Calculated properties

Crystal	Space group	System	experiment	Method	Result
HgSSe2Te3Zn5	Pm, no. 6	-	-	DFT-r2SCAN	calculated minimum direct energy gap 0.778 eV
Cu2HgIn2S5	Cm, no. 8	-	-	DFT-HSE06	calculated minimum direct energy gap 0.795 eV
Ga2SeTe2	Imm2, no. 44	uniaxial strain ∥ [100]: +1.5%	unstrained Ga2SeTe2 (defect zincblende, vacancies without long-range order, F-43m): band gap = 1.27 eV (optical transmission and reflectance)	DFT-PBEsol	calculated minimum direct energy gap 0.933 eV
CsKMg4Na2P4	I4mm, no. 107	-	-	DFT (LDA)	calculated minimum direct energy gap 1.097 eV
BrCN	I4mm, no. 107	under 4 GPa	-	HSE06+D3	calculated minimum direct energy gap 5.369 eV
BeTe	F-43m	+4.5% shear strain between [110] and [001]	unstrained BeTe (zinc blende, F-43m): smallest direct gap = 4.1 eV (300 K, optical reflection)	DFT-HSE06	calculated minimum direct energy gap 3.938 eV; E(ε) − E(0) 7.540 meV/atom; shearing stress 2.405 GPa
Ca2LaNbO6	C2/m	-	-	sX-LDA	calculated minimum direct energy gap 4.564 eV
GeP4Pd2Si5	P1, no. 1	uniaxial strain ∥ [010]: -3%	-	DFT-r2SCAN	calculated minimum direct energy gap 1.017 eV
InO8Ta2Y	P2, no. 3	at the lattice parameters of LaYTa2O8	-	DFT-HSE06	calculated minimum direct energy gap 4.745 eV; median optical transition energy 9.528 eV
51R-CSi	-	uniaxial strain ∥ [0001]: +3.6%	unstrained CSi (3C, F-43m): smallest direct gap = 5.8 eV (X5v-X1c critical point transition, assigned with band calculation, reflectivity)	DFT-PBEsol	calculated minimum direct energy gap 2.925 eV
BaNbO6ScSr	R3, no. 146	-	-	DD-RSH-CAM	calculated minimum direct energy gap 5.415 eV
SbSe2	C2/m, no. 12	+3% (001) biaxial strain	-	DFT (LDA)	calculated minimum direct energy gap 0.851 eV